Computed values

When Pd2As (space group Cmc21) is calculated with DFT (r2SCAN), the volume is 16 Å³ per atom. In the lab, it shows a volume of 14.98 Å³/atom (diffraction).
When beta-Y2NCl3 (space group C2/m) is calculated with DFT (r2SCAN), the volume is 23 Å³ per atom. In the lab, it shows a volume of 21.86 Å³/atom (diffraction).
When h-indium manganite (space group P6₃cm, hexagonal) is calculated with r2SCAN+U, the volume is 12 Å³ per atom.
We ran DFT (r2SCAN) on Mg₁₇Sr₂ (space group P6₃/mmc, hexagonal) and found that its volume is 26 Å³ per atom. Experiment gives Mg17Sr2 (P63/mmc) a volume of 26.19 Å³/atom (diffraction).
We ran r2SCAN+U on Mo₂La₅O₁₂ (space group P1, triclinic) and found that its volume is 16 Å³ per atom.
We ran r2SCAN+rVV10 on PbO (space group Aem2) and found that its volume is 19 Å³ per atom. Experiment gives PbO (P4/nmm) a volume of 19.68 Å³/atom (77 K, diffraction).
We ran r2SCAN+rVV10 on BiSbF₈ (space group P2₁/m, monoclinic) and found that its volume is 14 Å³ per atom.
We ran DFT (r2SCAN) on BaFeN2 (space group Cmce) and found that its volume is 16 Å³ per atom.
When tetragonal bismuth titanate is calculated with DFT (r2SCAN), the volume is 13 Å³ per atom. When Bi4Ti3O12 (Fmmm) is measured, the volume is 12.97 Å³/atom (diffraction).
We ran DFT (r2SCAN) on BaNb₂O₁₁As₂ (space group R3̄m, rhombohedral) and found that its volume is 16 Å³ per atom.
When TiVF6 (space group Fm-3m) is calculated with r2SCAN+U, the volume is 15 Å³ per atom.
When CuFeCr4S8 (space group F-43m) is calculated with DFT (r2SCAN), the volume is 17 Å³ per atom. As measured, it has a volume of 17.36 Å³/atom (diffraction).
When IrSbTe (space group P213) is calculated with DFT (r2SCAN), the volume is 22 Å³ per atom.
We ran DFT (r2SCAN) on α-thorium dicarbide and found that its volume is 16 Å³ per atom. Experimentally, ThC2 (C2/c) has a volume of 14.69 Å³/atom (diffraction).
We ran DFT (r2SCAN) on YCeAsO₂ (space group I4mm, tetragonal) and found that its volume is 18 Å³ per atom.
When Ce2O2Te (space group I4/mmm) is calculated with DFT (r2SCAN), the volume is 22 Å³ per atom. As measured, it has a volume of 21.57 Å³/atom (diffraction).
We ran DFT (r2SCAN) on RbSr(CO3)F (space group P-6m2) and found that its volume is 17 Å³ per atom. Experimentally, it has a volume of 16.65 Å³/atom (293 K, diffraction).
When Sr(N3)2 (space group Fddd) is calculated with DFT (r2SCAN), the volume is 15 Å³ per atom.
We ran r2SCAN+U on perovskite strontium ferrate(IV) and found that its volume is 11 Å³ per atom.
When V3S2 (space group I4/mmm) is calculated with r2SCAN+rVV10, the volume is 15 Å³ per atom.
We ran DFT (r2SCAN) on BaY2Si3O10 (space group P21/m) and found that its volume is 14 Å³ per atom. When BaY2Si3O10 (P21/m) is measured, the volume is 13.51 Å³/atom (293 K, diffraction).
We ran DFT (r2SCAN) on In₂C₃N₆ (space group R3̄c, rhombohedral) and found that its volume is 14 Å³ per atom.
When AgGaGeSe4 (space group I-4) is calculated with r2SCAN+rVV10, the volume is 25 Å³ per atom.